First-principles data

formula; space group; system; functional; remark; result; observed
trigonal MnPt2Co9; P-3m1; -; PBEsol; -; formation energy per atom 0.0 eV/atom; -
AlB2-type NbB2; P6/mmm; -; PBE+SOC; -; "density of electronic states g(E) within roughly 0.2 eV on either side of the Fermi level 0.345 states/eV per atom; Fermi-surface average of vF 8.103 10⁵ m/s"; -
triclinic ordered Zr0.25Ti0.75O2; P1; +1% (001) biaxial strain, out-of-plane dimension fixed; GFN1-xTB (tight binding); doubtful: it relaxed to a cell whose proportions differ from the given one's by over 8%; CBM effective mass 8.55 m_e; -
double perovskite Ba2CoWO6; -; -; HSE06; -; magnetic moment per atom 0.3 μB/atom; saturation moment per atom 0.21 μB (in a saturating field, 1.6 K, pulsed-field magnetization)
trigonal GaAl2PAs2; P3m1; P = 0.5 GPa; PBEsol; without LO-TO splitting; ω_max(Γ) 424 cm^-1; -
tetragonal yttrium tantalate; P-4m2; -; GW (G0W0@PBE); -; calculated E_gap 3.9 eV; YTaO4 (phase not stated): optical gap 5.2 eV (luminescence excitation spectrum)
Al3PAs2; Cmc21; -1.5% uniaxial strain along [010]; PBEsol+D3; -; CBM effective mass 0.31 m_e; -
tetragonal Pb2SnTiO6; P4mm; [110] axis strained uniaxially by -1.2%; PBE; -; CBM effective mass 0.54 m_e; -